Calculated properties

r2SCAN run on La4GdO7 (R-3m, #166) (remark: the magnetic order is undecided) finished: maximum on-site magnetic moment = 7.12 μ_B, saturation magnetic polarisation J_s = 0.47 T, energy of the lowest non-ferromagnetic order relative to the ferromagnetic state = 0.0 meV per magnetic atom
r2SCAN run on Cu2ZnRuO4 (C2/m, #12) finished: maximum on-site magnetic moment = 1.09 μ_B, saturation magnetic polarisation J_s = 0.00 T, energy of the lowest non-ferromagnetic order relative to the ferromagnetic state = -14.7 meV per magnetic atom
r2SCAN+rVV10 run on VPS3 (R-3, #148) finished: maximum on-site magnetic moment = 2.23 μ_B, saturation magnetic polarisation J_s = 0.00 T, energy of the lowest non-ferromagnetic order relative to the ferromagnetic state = -282 meV per magnetic atom
r2SCAN+U run on Ca2MnVO4 (P2/m, #10) finished: maximum on-site magnetic moment = 4.26 μ_B, saturation magnetic polarisation J_s = 0.00 T, energy of the lowest non-ferromagnetic order relative to the ferromagnetic state = -66.8 meV per magnetic atom
r2SCAN run on Mn6Pd7Al5 (P-62m, #189) finished: maximum on-site magnetic moment = 3.96 μ_B, saturation magnetic polarisation J_s = 0.00 T, magnitude of the spin polarization at the Fermi level = 0.00 %, energy of the lowest non-ferromagnetic order relative to the ferromagnetic state = -17.5 meV per magnetic atom
r2SCAN run on Li3CaMnN3 (R-3) finished: maximum on-site magnetic moment = 1.62 μ_B, saturation magnetic polarisation J_s = 0.00 T, energy of the lowest non-ferromagnetic order relative to the ferromagnetic state = -93 meV per magnetic atom
r2SCAN run on Cu2HfO4 (Imma) finished: maximum on-site magnetic moment = 0.72 μ_B, saturation magnetic polarisation J_s = 0.29 T, magnitude of the spin polarization at the Fermi level = 100 %, energy of the lowest non-ferromagnetic order relative to the ferromagnetic state = 12 meV per magnetic atom
r2SCAN run on Fe3Al2B2 (Cmmm, #65) (remark: the magnetic order is undecided) finished: maximum on-site magnetic moment = 1.78 μ_B, saturation magnetic polarisation J_s = 0.00 T, magnitude of the spin polarization at the Fermi level = 0.00 %, energy of the lowest non-ferromagnetic order relative to the ferromagnetic state = -1 meV per magnetic atom
r2SCAN run on orthorhombic MnCoSi finished: maximum on-site magnetic moment = 3.37 μ_B, saturation magnetic polarisation J_s = 1.28 T, magnitude of the spin polarization at the Fermi level = 5 %, energy of the lowest non-ferromagnetic order relative to the ferromagnetic state = 78 meV per magnetic atom; vs experiment: ordered moment 2.6 μB (for Mn, 4.2 K, neutron diffraction)
r2SCAN run on LaFeSi (P-6m2) finished: maximum on-site magnetic moment = 2.78 μ_B, saturation magnetic polarisation J_s = 0.00 T, magnitude of the spin polarization at the Fermi level = 0.00 %, energy of the lowest non-ferromagnetic order relative to the ferromagnetic state = -44 meV per magnetic atom
r2SCAN run on CrFe2P3 (P2_1/c, #14) finished: maximum on-site magnetic moment = 1.91 μ_B, saturation magnetic polarisation J_s = 0.00 T, magnitude of the spin polarization at the Fermi level = 0.00 %, energy of the lowest non-ferromagnetic order relative to the ferromagnetic state = -26 meV per magnetic atom
r2SCAN run on Ti6GaGe (Fm-3m, #225) (remark: the magnetic order is undecided) finished: maximum on-site magnetic moment = 0.35 μ_B, saturation magnetic polarisation J_s = 0.00 T, magnitude of the spin polarization at the Fermi level = 0.00 %, energy of the lowest non-ferromagnetic order relative to the ferromagnetic state = -2 meV per magnetic atom